Calculated properties

| Compound | Symmetry | Case | lab value | Theory | Remark | Calculated VBM–CBM gap [eV] |
|---|---|---|---|---|---|---|
| CrIr2 | C2/m | - | - | vdW-DF-cx | - | 0.00 |
| NaAlS2 | P-3m1 | - | - | RS-DDH | - | 4.05 |
| ScGaAl2N4 | #111 | uniaxially strained by -1.5% along [001] | - | DFT (PBEsol) | - | 2.99 |
| InAl3P2SbAs | #8 | - | - | PBE0 | - | 1.83 |
| NaPSe2 | R-3m | on the lattice of NaAsSe2 | - | LC-ωPBE | - | 4.82 |
| Ta2IrCo3 | #166 | - | - | hybrid DFT (HSE06) | - | 0.00 |
| ReIr5 | #65 | - | - | DFT (PBEsol) | doubtful: it relaxed to a cell whose proportions differ from the given one's by over 8% | 0.00 |
| Ta2WCo | #225 | lattice fixed to that of Ta2WRu | - | PBEsol+DMFT | - | 0.00 |
| SnSi3 | #44 | uniaxially strained by +0.8% along [001] | - | M08-HX | - | 2.56 |
| PtZn3 | P63/mmc | - | - | DFT (PBEsol) | - | 0.00 |
| Cs3AgTe | #176 | uniaxially strained by -0.5% along [0001] | - | hybrid DFT (HSE06) | - | 0.00 |
| La2CdCu | P4/mmm | on the lattice of La2AgCu | - | GAM | - | 0.00 |
| Zn2Al | #164 | - | - | hybrid DFT (HSE06) | - | 0.00 |
| Zr3VN4 | #25 | - | - | hybrid DFT (HSE06) | - | 0.00 |
| ZnAs | Pbca | -1.6% uniaxial strain along [010] | unstrained ZnAs (Pbca): band gap = 0.9 eV (diffuse reflectance) | hybrid DFT (HSE06) | - | 0.93 |
| TaHf2Mo3Al2 | #5 | - | - | hybrid DFT (HSE06) | - | 0.00 |
| Ag2CdSiS4 | #121 | - | Ag2CdSiS4 (Pmn21): band gap = 2.56 eV (powder, diffuse reflectance) | HISS | - | 2.66 |
| Cs2Y2S3Te | #156 | -3% isotropic strain within the (0001) plane | - | hybrid DFT (HSE06) | - | 1.29 |
| Cs2Sn2Cl5I | Amm2 | -2% biaxial strain in the (001) plane | - | DFT (r2SCAN) | - | 1.35 |
| Sr4Au6GaSi | #42 | - | - | HSE12s+SOC | - | 0.00 |
| Na2KAt3 | P-3m1 | - | - | DFT-LDA | - | 2.60 |
| Sr2AgGa | Amm2 | - | - | hybrid DFT (HSE06) | - | 0.00 |
| Lu4SnC2As | #187 | - | - | DFT (PBEsol) | - | 0.00 |
| CuSe2 | #194 | - | CuSe2 (phase not stated): band gap = 0 eV (a metal, no gap) | SCAN+rVV10 | - | 0.00 |
| MgV2S6 | #12 | +1.5% isotropic strain within the (001) plane | - | r²SCAN+rVV10 | - | 0.86 |
| RuPt2AgAl2 | #115 | - | - | r²SCAN+SOC | - | 0.00 |
| Al3As2Sb | #119 | +0.75% isotropic strain within the (110) plane | - | DFT (PBEsol) | - | 1.04 |
| B4P2AsSb | #115 | - | - | rev-vdW-DF2 | - | 0.75 |
| LiNbO3-type ZnSnO3 | - | - | band gap = 3.4 eV | DD-r²SCANH | - | 4.13 |
| CrLi8 | #139 | lattice fixed to that of CrAu8 | - | AM05 | - | 0.00 |
| Ag2Cu | #140 | - | - | DFT (r2SCAN) | - | 0.00 |
| V2MoIr | #123 | - | - | HSE12s | - | 0.00 |